DFT results

Compound  Symmetry  System  Method  Remark  Result
LaOI  P4/nmm, tetragonal  -  PBEsol ΔSCF, scaled to measurement  -  estimated lowest 4f→5d absorption energy of Ce³⁺ 3.31 eV
Li₆Cu₄Be₅Sn₄SiS₂₀  I4̄, tetragonal  (121) face  r2SCAN meta-GGA  may be polar  γ_surf 0.55 J/m2